With r2SCAN+rVV10, we obtain for GeBi₄Te₇ (P3̄m1, no. 164) (remark: without LO-TO splitting) a top zone-centre optical mode of 152 1/cm.
With GGA-PBEsol, we obtain for scandium tantalate (ScTaO₄) (Pnc2, no. 30) (remark: without LO-TO splitting) a top zone-centre optical mode of 842 1/cm.
With GGA-PBEsol, we obtain for rhombohedral alite (tricalcium silicate) (remark: without LO-TO splitting) a top zone-centre optical mode of 945 1/cm.
With r²SCAN, we obtain for AuAsO₄ (I4̄, no. 82) (remark: without LO-TO splitting) a top zone-centre optical mode of 828 1/cm.
Calculations on hexagonal diamond Sn (P63/mmc) (-1% biaxial strain in the (0001) plane) with r²SCAN (remark: without LO-TO splitting) yield a top zone-centre optical mode of 196 1/cm. As measured, Sn (β-Sn, I41/amd) has a highest zone-centre phonon of 126.6 cm⁻¹ (Γ5 mode, zero-pressure value of fit to pressure data, Raman spectroscopy).
With PBEsol+D3(BJ), we obtain for InAl₃Sb₄ (Pmm2, no. 25) (remark: without LO-TO splitting) a top zone-centre optical mode of 342 1/cm.
With PET-OMAD-S (machine-learned potential), we obtain for MgHgS₂ (P4̄m2, no. 115) (-2% uniaxial strain along [100]) (remark: without LO-TO splitting) a top zone-centre optical mode of 347 1/cm.
Calculations on cadmium cyanamide (CdCN₂) (R3̄m, no. 166) (+0.75% uniaxial strain along [11-20]) with GGA-PBEsol (remark: without LO-TO splitting) yield a top zone-centre optical mode of 2015 1/cm.
Calculations on Pd₅SbGe (P4/mmm, no. 123) with GGA-PBEsol (remark: without LO-TO splitting) yield a top zone-centre optical mode of 245 1/cm.
Calculations on Pd₂Cu₂Zn (I4/mmm, no. 139) with r²SCAN (remark: without LO-TO splitting) yield a top zone-centre optical mode of 222 1/cm.
Calculations on SrCuSi (P6₃/mmc, no. 194) with GGA-PBEsol (remark: without LO-TO splitting) yield a top zone-centre optical mode of 313 1/cm.
With PET-OMat-S (machine-learned potential), we obtain for Y₃SbTe₂ (P3̄m1, no. 164) (remark: without LO-TO splitting) a top zone-centre optical mode of 171 1/cm.
With PET-OMat-S (machine-learned potential), we obtain for Pt₇Ag (Fm3̄m, no. 225) (remark: without LO-TO splitting) a top zone-centre optical mode of 205 1/cm.
Calculations on SnGe₃S₂Se₂ (R3m, no. 160) with PET-OMat-S (machine-learned potential) (remark: without LO-TO splitting) yield a top zone-centre optical mode of 260 1/cm.
With r²SCAN, we obtain for Cu₂SiSeS₃ (P1, no. 1) (remark: without LO-TO splitting) a top zone-centre optical mode of 489 1/cm.
With GGA-PBEsol, we obtain for In₄As₃Sb (Amm2, no. 38) (remark: without LO-TO splitting) a top zone-centre optical mode of 211 1/cm.
With SevenNet-l3i5+D3(BJ) (machine-learned potential), we obtain for alpha-arsenic tritelluride (-4.5% uniaxial strain along [001]) (remark: without LO-TO splitting) a top zone-centre optical mode of 188 1/cm. When unstrained As2Te3 (alpha, monoclinic, C2/m) is measured, the highest zone-centre phonon is 200 cm⁻¹ (powder, 300 K, Raman spectroscopy).
With r²SCAN, we obtain for Sn₄PbGeSi₂ (Cm, no. 8) (+3% biaxial strain in the (001) plane, other dimensions held) (remark: without LO-TO splitting) a top zone-centre optical mode of 338 1/cm.
Calculations on ZnPd₂In (Fm3̄m, no. 225) with GGA-PBEsol (remark: without LO-TO splitting) yield a top zone-centre optical mode of 177 1/cm.
With MACE-MPA-0 (machine-learned potential), we obtain for L12 Pt₃Sn (+1% biaxial strain in the (111) plane, other dimensions held) (remark: without LO-TO splitting) a top zone-centre optical mode of 150 1/cm.
With GGA-PBEsol, we obtain for VRuAs (F4̄3m, no. 216) (remark: without LO-TO splitting) a top zone-centre optical mode of 263 1/cm.
Calculations on YNiAuZn (R3m, no. 160) (+1.5% biaxial strain in the (0001) plane) with r²SCAN (remark: without LO-TO splitting) yield a top zone-centre optical mode of 201 1/cm.
Calculations on HgHfI₆ (R3̄, no. 148) with GGA-PBEsol (remark: without LO-TO splitting) yield a top zone-centre optical mode of 146 1/cm.
Calculations on Cu₂InMnSe₄ (I4̄2m, no. 121) with GGA-PBEsol (remark: without LO-TO splitting) yield a top zone-centre optical mode of 259 1/cm.